Simulation summary

AgAlTi2 (P4/mmm) was studied in PBEsol, where its DOS within ~0.2 eV of E_F equals 1.194 states/eV per atom, its mean Fermi velocity ⟨v_F⟩ equals 3.021 10⁵ m/s, its VRH shear modulus G equals 31.53 GPa, its E_Hill equals 87.25 GPa, its elastic constant C11 equals 149.2 GPa and its elastic constant C12 equals 106.5 GPa.

TlMgInCl6 (P312) was studied in PBEsol, where its theoretical smallest valence-to-conduction band gap at the same k-point equals 3.268 eV.

Within r²SCANh, LiFeF4 (Cmmm) (+1.6% uniaxial strain along [100], other dimensions held) is found to have a theoretical energy gap of 3.77 eV.

NiTa (P4/nmm) (+1.5% biaxial strain in the (001) plane) was studied in EAM (force field), where its lowest zone-centre optic mode frequency (negative when imaginary) equals 111.0 cm-1.

zinc-blende GaN (F-43m) (+1.5% uniaxial strain along [111]) was studied in PET-OMat-S (machine-learned potential), where its strain energy equals 2.608 meV/atom and its axial stress under uniaxial loading (tensile positive) equals 4.883 GPa.

Within HSE06, PdBaO3 (P63/mmc) is found to have a theoretical smallest valence-to-conduction band gap at the same k-point of 3.468 eV.

Within r2SCAN, NaCl2F (P4/mmm) is found to have a formation enthalpy of -1.41 eV atom⁻¹.

Within r2SCAN, Ni2AuGa (Cmmm) is found to have a DOS within ~0.2 eV of E_F of 0.536 states/eV per atom, a mean Fermi velocity ⟨v_F⟩ of 4.235 10⁵ m/s, an orientationally averaged unscreened plasma frequency of 4.929 eV and a product of resistivity and electron mean free path, averaged over directions of 10.09 10⁻¹⁶ Ω m².

Within DD-RSH-CAM, ilmenite NbLiO3 (+0.5% biaxial strain in the (0001) plane) is found to have a theoretical energy gap of 6.89 eV. When unstrained NbLiO3 (R3c) is measured, the optical gap is 3.78 eV.

Zr2N2O (I4/mmm) was studied in PBEsol, where its bulk modulus B_0 equals 156 GPa.

Within r2SCAN, ZrHfCTe (P63mc) is found to have a ρ of 9.494 g/cc, an average nearest-neighbor distance ⟨d_NN⟩ of 2.493 Å, a unit-cell parameter a of 3.542 Å, a lattice constant c of 13.18 Å and a ⟨d_NN⟩ (Te site, 6-fold coordination) of 2.955 Å.

Ir5Ta (P2/m) was studied in HSE06, where its atomic volume equals 14.5 Å³ per atom.

CdLi2GeSe4 (I-42m) was studied in r2SCAN (remark: without LO-TO splitting), where its top zone-centre optical mode equals 285 cm-1.

BiGa2Cs2AsO (Cm) was studied in SevenNet-l3i5 (machine-learned potential), where its VRH shear modulus G equals 5.22 GPa, its E_Hill equals 13.50 GPa, its ω_max(Γ) of the simulation cell equals 492.9 cm-1, its excess enthalpy over a mechanical mixture of C2/m Cs2Ga2As2O and C2/m Cs2Ga2Bi2O equals 45.24 meV/atom, its ν_VRH equals 0.294 and its longitudinal wave velocity of the polycrystalline aggregate equals 1.837 km s⁻¹.

Within rVV10, H2Pb2SOI2 (Cm) is found to have a formation enthalpy of -0.84 eV atom⁻¹.

B4N2PAs (Pmm2) was studied in r2SCAN, where its formation enthalpy equals -0.14 eV atom⁻¹.

TiVCN (R3m) was studied in GFN1-xTB (tight binding) (remark: without LO-TO splitting), where its top zone-centre optical mode equals 564 cm-1.

Within PET-OMat-S (machine-learned potential), Al3SbAs2 (I-4m2) is found to have an atomic volume of 25.7 Å³ per atom.

InSbSe4 (C2/m) was studied in PBEsol, where its ρ equals 6.295 g/cc, its average nearest-neighbor distance ⟨d_NN⟩ equals 2.738 Å, its unit-cell parameter a equals 12.44 Å, its lattice parameter b equals 3.899 Å, its lattice constant c equals 6.803 Å and its β angle of the conventional unit cell equals 118.0 °.

L21 InCu2Zr (at 4 GPa) was studied in LDA, where its atomic volume equals 15.0 Å³ per atom. As measured, InCu2Zr (Fm-3m) at ambient pressure has a volume of 16.15 Å³/atom (diffraction).

Within PBEsol, CaZnAgIn (F-43m) is found to have an atomic volume of 20.2 Å³ per atom.

W3S8O (Cmmm) (at 6 GPa) was studied in AM05, where its theoretical energy gap equals 0.00 eV.

AlInY4 (P-6m2) was studied in HSE12, where its elastic constant C33 equals 107.8 GPa, its elastic constant C44 equals 42.48 GPa, its ν_VRH equals 0.308, its longitudinal wave velocity of the polycrystalline aggregate equals 4.317 km s⁻¹, its S-wave velocity of the polycrystalline material equals 2.275 km s⁻¹ and its elastic-constant Debye temperature T_D equals 250.5 K.

Within PBEsol, Na2KAsS4 (I-42m) is found to have a hole effective mass (harmonic mean over directions) of 1.597 mₑ, an elastic constant C11 of 49.83 GPa, an elastic constant C12 of 15.53 GPa, an elastic constant C13 of 14.38 GPa, an elastic constant C33 of 26.37 GPa and an elastic constant C44 of 8.89 GPa.